{"compound": "PdNi2Sn4", "space_group": "R-3m", "system": "(10-11) surface, 10.6 Å film", "method": "PBEsol", "work function [eV]": 4.44}
{"compound": "Sn3Ge4S3Te4", "space_group": "Cm", "method": "rev-vdW-DF2", "energy of formation [eV/atom]": -0.31}
{"compound": "SrNiSn2", "space_group": "P21/m", "method": "PBEsol", "density of states within about 0.4 eV of the Fermi level [states/eV per atom]": 0.508}
{"compound": "Mg4Rh2AuCu", "space_group": "R-3m", "system": "Cd substitutional on Mg (14-fold site), 1 in 16", "method": "HSE06", "remark": "doubtful: it includes the strain energy of another functional's geometry", "substitution energy [eV]": 0.56}
{"compound": "Cu4Ge2S2TeSe3", "space_group": "P1", "method": "PET-OMat-S (machine-learned potential)", "shear modulus (Hill average) [GPa]": 23.72, "Young's modulus (Hill average) [GPa]": 62.96, "highest zone-centre vibration of the computed cell [cm⁻¹]": 275.2, "energy of mixing from Cu2GeSSe2 and Cu2GeSTe2 in the Imm2 structure [meV/atom]": 6.905, "Poisson's ratio (Hill average)": 0.327, "longitudinal speed of sound in a polycrystal [km/s]": 4.202}
{"compound": "In3GaAl2Te6", "space_group": "Cm", "method": "HSE06+D3", "calculated band gap [eV]": 1.78}
{"compound": "Ti3TaN", "space_group": "Pm-3m", "system": "neutral Ti vacancy, 40-atom cell, from the pure elements", "method": "PBEsol", "defect formation energy [eV]": 4.33}
{"compound": "Rb2CdF4", "space_group": "I4/mmm", "system": "(001) surface, 20.7 Å film", "method": "r2SCAN", "surface energy [J/m2]": 0.22}
{"compound": "L10 AuCu", "space_group": "P4/mmm", "method": "LDA", "density of states within about 0.4 eV of the Fermi level [states/eV per atom]": 0.286}
{"compound": "Ba2NiCu", "space_group": "R3m", "system": "(11-20) surface, 6.4 Å film", "method": "HSE06", "work function [eV]": 2.46}
{"compound": "distrontium cerate (Sr2CeO4)", "space_group": "Pbam", "system": "(010) surface plane, 5.1 Å film", "method": "HSE06", "calculated band gap [eV]": 3.92}
{"compound": "Lu4PdAuCu2", "space_group": "Pm", "method": "rMS-RPBEl", "density of states within about 0.4 eV of the Fermi level [states/eV per atom]": 0.642}
{"compound": "Ba3SrBi2S", "space_group": "Immm", "method": "PET-OMat-S (machine-learned potential)", "elastic Debye temperature [K]": 159.2}
{"compound": "Si2Te", "space_group": "Cmcm", "method": "r2SCAN+rVV10", "lattice constant a [Å]": 3.977, "lattice constant b [Å]": 20.36, "lattice constant c [Å]": 3.832, "density [g/cm³]": 3.934, "mean distance to the nearest neighbour [Å]": 2.418, "mean spacing of the layers [Å]": 10.18}
{"compound": "MgV2O4", "space_group": "Imma", "experimental value": "MgV2O4 (tetragonally distorted spinel, I-4m2): ordered moment 0.47 μB (for V, neutron diffraction)", "method": "optB88-vdW", "density of states within about 0.4 eV of the Fermi level [states/eV per atom]": 0.417, "spin polarisation near the Fermi level [%]": 92.55, "largest spin moment on one atom [μB]": 2.013}
{"compound": "Mg4ScSe5", "space_group": "I4/mmm", "system": "(001) surface, 13.7 Å film", "method": "r2SCAN", "density of states within about 0.2 eV of the Fermi level [states/eV per atom]": 0.261}
{"compound": "(11-20)-oriented BaLa2Pt surface", "space_group": "R-3m", "system": "10.6 Å film", "method": "r2SCAN+SOC", "density of states within about 0.2 eV of the Fermi level [states/eV per atom]": 1.532}
{"compound": "MnCo2Sn", "space_group": "Fm-3m", "system": "Fe substituting for Co, 1 in 16", "method": "PBEsol", "lattice constant a [Å]": 5.898, "mean distance from the doped site to its 8 nearest neighbours [Å]": 2.548, "change in volume per atom [%]": -0.129}
{"compound": "(10-10)-oriented Ca2Mg3Ir surface", "space_group": "P63/mmc", "system": "15.3 Å film", "method": "r2SCAN+D3(BJ)", "work function [eV]": 2.94}
{"compound": "Nb4Mn3Fe", "space_group": "Pmmm", "method": "vdW-DF", "density of states within about 0.4 eV of the Fermi level [states/eV per atom]": 0.686, "spin polarisation near the Fermi level [%]": 25.95, "largest spin moment on one atom [μB]": 1.171}
{"compound": "RhZn2Ga", "space_group": "P63/mmc", "system": "(0001) surface, 4.0 Å film", "method": "r2SCAN+D3(BJ)", "remark": "doubtful", "density of states within about 0.2 eV of the Fermi level [states/eV per atom]": 0.521}
{"compound": "(110)-oriented RuPdGa2 surface", "space_group": "P4/mmm", "system": "8.6 Å film", "method": "r2SCAN", "work function [eV]": 4.81}
{"compound": "In5GaSb6", "space_group": "C2", "system": "(100) surface, 13.7 Å film", "method": "PBEsol+D3(BJ)", "calculated band gap [eV]": 0.51}
{"compound": "IrGe4", "space_group": "P3121", "system": "Na substituting for Ge (site 2 of 3), 1 in 24", "method": "PBEsol", "substitution energy [eV]": 1.39}